Simulation summary

We ran DFT-r2SCAN on ScZn2SbSO5 (space group P1) and found that its density is 5.460 g/cm^3, its average nearest-neighbour interatomic distance is 2.022 angstrom, its lattice constant a is 5.290 angstrom, its unit-cell edge length b is 5.488 angstrom, its unit-cell parameter c is 5.603 angstrom and its average distance from O to its 3 nearest neighbors is 2.044 angstrom.
When inverse perovskite Ca3SnO (+1.5% biaxial strain in the (110) plane) is calculated with DFT-HSE06, the density is 3.671 g/cm^3, the average nearest-neighbour interatomic distance is 2.625 angstrom, the shortest Sn–X distance (X in the first shell) is 3.396 angstrom, the maximum first-shell Sn–neighbour separation r_max is 3.465 angstrom and the strain along the (110) plane normal is -0.513 %.
We ran DFT-PBEsol on CdHgTe2 (space group Pmn21) and found that its density is 6.483 g/cm^3, its average nearest-neighbour interatomic distance is 2.791 angstrom, its lattice constant a is 4.612 angstrom, its unit-cell edge length b is 7.930 angstrom, its unit-cell parameter c is 7.959 angstrom and its average distance from Cd to its 4 nearest neighbors is 2.822 angstrom.
When Sr2Ge4Te5S (space group C2/m) is calculated with DFT-HSE06, the density is 5.414 g/cm^3, the average nearest-neighbour interatomic distance is 2.937 angstrom, the lattice constant a is 7.471 angstrom, the unit-cell edge length b is 13.21 angstrom, the unit-cell parameter c is 7.485 angstrom and the conventional unit cell angle β is 109.4 deg.
We ran DFT-r2SCAN on Zr2Ag2AlGa (space group P-6m2) and found that its density is 7.434 g/cm^3, its average nearest-neighbour interatomic distance is 2.745 angstrom, its average distance from Al to its 3 nearest neighbors is 2.599 angstrom and its average distance from Ga to its 3 nearest neighbors is 2.599 angstrom.
We ran DFT-PBEsol on BaRuFeS6 (space group P-6m2) and found that its density is 4.144 g/cm^3, its average nearest-neighbour interatomic distance is 2.349 angstrom, its lattice constant a is 6.008 angstrom, its unit-cell parameter c is 6.236 angstrom and its avg. NN distance at the S site (2 neighbors) is 2.244 angstrom.
We ran DFT-r2SCAN on MgGe2O5 (space group Cmcm) and found that its density is 4.900 g/cm^3, its average nearest-neighbour interatomic distance is 1.857 angstrom, its lattice constant a is 3.602 angstrom, its unit-cell edge length b is 9.675 angstrom, its unit-cell parameter c is 9.706 angstrom and its avg. NN distance at the Ge site (6 neighbors) is 1.919 angstrom.
We ran DFT-r2SCAN on Li2MgHgSb2 (space group P-4m2) and found that its density is 5.426 g/cm^3, its average nearest-neighbour interatomic distance is 2.876 angstrom, its lattice constant a is 4.716 angstrom, its unit-cell parameter c is 6.636 angstrom and its avg. NN distance at the Sb site (8 neighbors) is 2.883 angstrom.
We ran DFT-r2SCAN on Ti4CuAgAl6 (space group C2/m) and found that its density is 4.669 g/cm^3, its average nearest-neighbour interatomic distance is 2.742 angstrom, its lattice constant a is 7.825 angstrom, its unit-cell edge length b is 7.792 angstrom, its unit-cell parameter c is 6.427 angstrom and its conventional unit cell angle β is 107.7 deg.
When NbZr3 (space group Pmm2) is calculated with DFT-PBEsol, the density is 7.288 g/cm^3, the average nearest-neighbour interatomic distance is 2.978 angstrom, the lattice constant a is 3.543 angstrom, the unit-cell edge length b is 4.739 angstrom, the unit-cell parameter c is 4.974 angstrom and the avg. NN distance at the Nb site (12 neighbors) is 3.118 angstrom.
When Ca2S5O (space group C2) is calculated with DFT-r2SCAN, the density is 2.465 g/cm^3, the average nearest-neighbour interatomic distance is 2.137 angstrom, the lattice constant a is 7.508 angstrom, the unit-cell edge length b is 6.611 angstrom, the unit-cell parameter c is 6.963 angstrom and the conventional unit cell angle β is 91.04 deg.
We ran r2SCAN+rVV10 on Co2CrS4 (space group P-42m) (remark: doubtful) and found that its density is 3.646 g/cm^3, its average nearest-neighbour interatomic distance is 2.165 angstrom, its lattice constant a is 5.154 angstrom, its unit-cell parameter c is 5.110 angstrom and its average distance from Co to its 4 nearest neighbors is 2.206 angstrom.
We ran DFT-r2SCAN on TiAlSb (space group P4/nmm) and found that its density is 5.595 g/cm^3, its average nearest-neighbour interatomic distance is 2.762 angstrom, its lattice constant a is 3.838 angstrom, its unit-cell parameter c is 7.924 angstrom and its avg. NN distance at the Al site (8 neighbors) is 2.793 angstrom.
We ran DFT-r2SCAN on Ti3Pt3PbSi2 (space group Imm2) and found that its density is 10.12 g/cm^3, its average nearest-neighbour interatomic distance is 2.502 angstrom, its lattice constant a is 4.233 angstrom, its unit-cell edge length b is 12.74 angstrom, its unit-cell parameter c is 6.035 angstrom and its avg. NN distance at the Pb site (10 neighbors) is 2.910 angstrom.
Experimentally, ZnAs2 (monoclinic, P21/c) has a density of 4.94 g/cm³. We ran DFT-HSE06 on zinc diarsenide (space group Pna21) and found that its density is 5.027 g/cm^3, its average nearest-neighbour interatomic distance is 2.424 angstrom, its lattice constant a is 9.758 angstrom, its unit-cell edge length b is 5.418 angstrom, its unit-cell parameter c is 5.379 angstrom and its avg. NN distance at the As site (4 neighbors) is 2.455 angstrom.
We ran DFT-PBEsol on CoRu3Ni4 (space group P4/mmm) and found that its density is 10.69 g/cm^3, its average nearest-neighbour interatomic distance is 2.512 angstrom, its lattice constant a is 2.543 angstrom, its unit-cell parameter c is 14.33 angstrom and its avg. NN distance at the Ru site (12 neighbors) is 2.558 angstrom.
We ran DFT-r2SCAN on HfZr3Ta2Nb2Ge4 (space group C2) and found that its density is 9.636 g/cm^3, its average nearest-neighbour interatomic distance is 2.769 angstrom, its lattice constant a is 5.464 angstrom, its unit-cell edge length b is 14.90 angstrom, its unit-cell parameter c is 5.464 angstrom and its conventional unit cell angle β is 90.92 deg.
Experimentally, unstrained PtAl2 (Fm-3m) has a density of 7.963 g/cm³ (X-ray). We ran DFT-r2SCAN on fluorite-type platinum dialuminide (space group Fm-3m) (-1.2% uniaxial strain along [001]) and found that its density is 8.059 g/cm^3, its average nearest-neighbour interatomic distance is 2.554 angstrom, its shortest Pt–X distance (X in the first shell) is 2.554 angstrom, its maximum first-shell Pt–neighbour separation r_max is 2.554 angstrom and its average transverse strain is 0.463 %.
Measurements on ZnY (Pm-3m) find a = 3.56 Å (diffraction). We ran DFT-PBEsol on B2 ZnY and found that its density is 5.875 g/cm^3, its average nearest-neighbour interatomic distance is 3.048 angstrom, its lattice constant a is 3.520 angstrom and its avg. NN distance at the Zn site (8 neighbors) is 3.048 angstrom.
When LaYO2BrI (space group Imm2) is calculated with r2SCAN+D3(BJ), the density is 5.568 g/cm^3, the average nearest-neighbour interatomic distance is 2.608 angstrom, the lattice constant a is 5.660 angstrom, the unit-cell edge length b is 5.673 angstrom, the unit-cell parameter c is 17.33 angstrom and the average distance from Y to its 4 nearest neighbors is 2.231 angstrom.
We ran DFT-PBEsol on Y3Co2Ga (space group P4/mmm) and found that its density is 6.488 g/cm^3, its average nearest-neighbour interatomic distance is 2.891 angstrom, its lattice constant a is 3.353 angstrom, its unit-cell parameter c is 10.34 angstrom and its average Y-site bond length (first coordination sphere) is 3.091 angstrom.
We ran DFT-PBEsol on Hf3VCN3 (space group Pmmm) and found that its density is 12.06 g/cm^3, its average nearest-neighbour interatomic distance is 2.204 angstrom, its lattice constant a is 3.150 angstrom, its unit-cell edge length b is 4.471 angstrom, its unit-cell parameter c is 6.264 angstrom and its avg. NN distance at the V site (6 neighbors) is 2.205 angstrom.
We ran DFT-r2SCAN on In2B2P3As (space group R3m) and found that its density is 4.628 g/cm^3, its average nearest-neighbour interatomic distance is 2.184 angstrom, its lattice constant a is 3.704 angstrom, its unit-cell parameter c is 37.98 angstrom and its avg. NN distance at the B site (4 neighbors) is 2.152 angstrom.
Measurements on AuTi3 (Pm-3m) find a = 4.096 Å (L1_2). We ran DFT-r2SCAN on α-AuTi3 (space group Pm-3m) and found that its density is 8.490 g/cm^3, its average nearest-neighbour interatomic distance is 2.866 angstrom, its lattice constant a is 4.054 angstrom and its avg. NN distance at the Ti site (12 neighbors) is 2.866 angstrom.